DFT results

1. MgBaPH in P3m1: GLLB-SC theoretical direct gap E_g,dir 4.283 eV
2. Cs2CaI4 in I4/mmm, +1.6% biaxial strain in the (001) plane, other dimensions held: PBEsol+SOC theoretical direct gap E_g,dir 3.492 eV
3. gamma-InSe in R3m, -2% uniaxial strain along [1-100]: rVV10 (remark: doubtful: the gap is so narrow that the bands may be crossed or inverted) theoretical direct gap E_g,dir 0.071 eV; vs experimental value: unstrained InSe (rhombohedral, R3m): smallest direct gap 1.35 eV
4. SrGeSeO6 in P312: evGW0@r2SCAN theoretical direct gap E_g,dir 6.084 eV
5. MgCd2Hg2Se5 in I-4m2, -1.2% uniaxial strain along [110]: HSE06 theoretical direct gap E_g,dir 0.908 eV, strain energy 0.343 meV atom⁻¹, uniaxial normal stress (compression negative) -0.315 GPa
6. GaInLi₂O₄ in I4̄, P = 3 GPa: B3PW91 theoretical direct gap E_g,dir 4.266 eV
7. ZnCaSrAs₂ in Cmc2₁, -0.8% (100) biaxial strain: HSE06 theoretical direct gap E_g,dir 1.432 eV, strain energy 0.886 meV atom⁻¹, mean in-plane stress σ_∥ (positive = tensile) -0.710 GPa
8. HgK₂SiS₄ in I4̄2m: PBEsol theoretical direct gap E_g,dir 1.568 eV
9. SnIn₂CaO₆ in R3: HSE06 theoretical direct gap E_g,dir 3.460 eV
10. GaInLu₂N₄ in Amm2: HSE12s+SOC theoretical direct gap E_g,dir 2.567 eV, direction-averaged hole mass m_h (harmonic mean) 0.972 mₑ, G_H 48.99 GPa, Young's modulus (Voigt–Reuss–Hill average) 132.1 GPa, Poisson's ratio (Voigt–Reuss–Hill average) 0.348, longitudinal sound speed in the polycrystalline material 5.075 km s⁻¹
11. Al₂BaTe₄ in I422: PBEsol theoretical direct gap E_g,dir 1.658 eV
12. InCsCl₂ in R3̄m, lattice fixed to that of CsInBr₂: mBEEF theoretical direct gap E_g,dir 3.835 eV
13. Zn2OS in I-42d, -2.4% biaxial strain in the (100) plane: LDA theoretical direct gap E_g,dir 1.096 eV
14. InCd₂KSe₄ in I4̄2m, +2% (001) biaxial strain: DSH theoretical direct gap E_g,dir 1.766 eV
15. SnGeO₂ in P4/nmm: rev-vdW-DF2 theoretical direct gap E_g,dir 1.937 eV
16. TiHfMg₂N₄ in P2/m, +1% strain applied along the [001] axis: r2SCAN theoretical direct gap E_g,dir 0.964 eV
17. LiNaH₄O₂BrI in Pm, P = 8 GPa: HSE06 theoretical direct gap E_g,dir 5.459 eV
18. SnAgP in R3m: mBJ theoretical direct gap E_g,dir 1.861 eV
19. SnIn₂MgAs₄ in I4̄2m, P = 2 GPa: SCAN theoretical direct gap E_g,dir 0.596 eV
20. MgTe in F-43m, +0.8% biaxial strain in the (001) plane: LDA (VWN) theoretical direct gap E_g,dir 2.132 eV; vs experimental value: unstrained MgTe (F-43m): band gap 3.5 eV (quoted in the Experimental column of Table 1)
21. ZnMgSe₂ in R3̄m: r2SCANh theoretical direct gap E_g,dir 1.762 eV
22. Zn₃Mg₂O₅ in I4̄m2, P = 6 GPa: r2SCAN0 theoretical direct gap E_g,dir 4.291 eV; vs experimental value: Zn0.6Mg0.4O (alloy, wurtzite, P63mc): optical gap 4.35 eV (film, 298 K, direct-gap plot, excitonic edge, barrier layer, optical transmittance)
23. Ga₃InN₄ in Pmm2: mBJ theoretical direct gap E_g,dir 1.975 eV; vs experimental value: In0.25Ga0.75N (alloy, wurtzite, P63mc): band gap 2.71 eV (film, spectroscopic ellipsometry)
24. TeSe₂ in C2/m, -3% (100) biaxial strain: PBE0 theoretical direct gap E_g,dir 2.022 eV